Computed values

Y₂InGaS₆ (P-6m2, hexagonal) (at 1.5 GPa) was studied in HSE06@PBE, where its calculated E_g (direct) equals 1.336 eV.

Within PBEsol, CdZrO₃ (R3c, rhombohedral) (+1.5% uniaxial strain along [1-100]) is found to have an average strain perpendicular to the loading direction of -0.561 %.

AlB5N6 (Amm2) (at 4.5 GPa) was studied in PBE+D3(BJ), where its atomic volume equals 8.9 Å3/atom.

MoAl₂ (I4₁/amd, tetragonal) (+1% biaxial strain in the (001) plane) was studied in PET-OMAD-S (machine-learned potential), where its ΔE vs. the undeformed cell equals 1.869 meV per atom and its mean in-plane normal stress in the tension-positive convention equals 1.995 GPa.

Within EAM (force field), AgAu₄Pd (P-6m2, hexagonal) is found to have an atomic volume of 16.9 Å3/atom.

B₃NP₂ (P3m1, trigonal) was studied in GFN1-xTB (tight binding), where its transverse elastic wave velocity in the polycrystal equals 6.876 km/s and its Debye temperature (elastic) equals 1052 K.

hexagonal close-packed Rh was studied in PBE, where its atomic volume equals 14.1 Å3/atom. When Rh (Fm-3m) is measured, the volume is 13.75 Å³/atom (diffraction).

Ta₃W₂C₅ (I4/mmm, tetragonal) (at 6 GPa) was studied in PBE, where its atomic volume equals 10.8 Å3/atom.

rhombohedral BaTiO₃ (-0.8% uniaxial strain along [0001]) was studied in PBEsol, where its atomic volume equals 12.8 Å3/atom. As measured, unstrained BaTiO3 (R3m) has a volume of 12.84 Å³/atom (diffraction).

wurtzite GaP (P63mc) (-1.5% biaxial strain in the (0001) plane) was studied in TASK, where its electron band mass equals 0.34 m_e. In experiments on GaP (F-43m), the electron mass is 0.25 m_e (n-type, cyclotron mass, B along [100], pulsed-field cyclotron resonance).

Within PBE, SnCSi (Cm, monoclinic) is found to have a min. optical phonon freq. at Γ (imag. as negative) of 59.03 1/cm.

Within LDA, NbZr2Ta5Si4 (Cmm2) is found to have a D(E) averaged from about 0.4 eV below to about 0.4 eV above E_F of 0.614 states/eV per atom.

Within MACE-MPA-0 (machine-learned potential), Y₂In₃N₅ (R-3m, rhombohedral) is found to have a bulk modulus K of 141 GPa.

Within PET-OMAD-S (machine-learned potential), SnSiGe₂ (I-42d, tetragonal) (-1.5% biaxial strain in the (001) plane) is found to have an atomic volume of 24.2 Å3/atom.

Cu₅CoO₄ (Aea2, orthorhombic) was studied in PBE+U, where its magnetic moment per atom equals 0.27 μB per atom.

Within PBEsol, Ni₂PAs (P-6m2, hexagonal) is found to have an atomic volume of 13.0 Å3/atom.

matlockite-type SrFBr (P4/nmm) (+3.6% shear strain between [001] and [110]) was studied in HSE06@PBE, where its calculated E_g (direct) equals 6.365 eV.

Fe₅Co₄Ni (P4/mmm, tetragonal) was studied in LDA, where its magnetic moment per atom equals 2.08 μB per atom. In experiments on Fe5Co4Ni (alloy, Im-3m), the saturation moment per atom is 2.126 μB (300 K, VSM saturation at room temperature).

Nb₂SSe₃ (P3m1, trigonal) was studied in PBE+D3(BJ), where its a-axis length equals 3.391 Å, its unit-cell edge length c equals 12.00 Å, its density equals 6.317 g/cm3 and its mean distance to the closest neighbouring atom equals 2.548 Å.

Within HSE06@PBE, a nanosheet of WS₂ (+0.8% uniaxial strain in its plane, at right angles to a shortest lattice vector) is found to have an ionisation energy of 5.91 eV.

O3-KCrO₂ was studied in PBEsol (remark: not the ground state), where its min. optical phonon freq. at Γ (imag. as negative) equals 138.3 1/cm.

Within GFN1-xTB (tight binding), Ga₅BAs₆ (P3m1, trigonal) (-3% biaxial strain in the (10-10) plane) is found to have an atomic volume of 21.5 Å3/atom.

Within MACE-MPA-0 (machine-learned potential), AlBNP (P3m1, trigonal) is found to have a bulk modulus K of 127 GPa.

Within GLLB-SC, cubic SnO₂ (Pa-3, cubic) (+2% biaxial strain in the (111) plane) is found to have a calculated E_g (direct) of 1.925 eV. In experiments on unstrained SnO2 (tetragonal, P42/mnm), the band gap is 3.6 eV.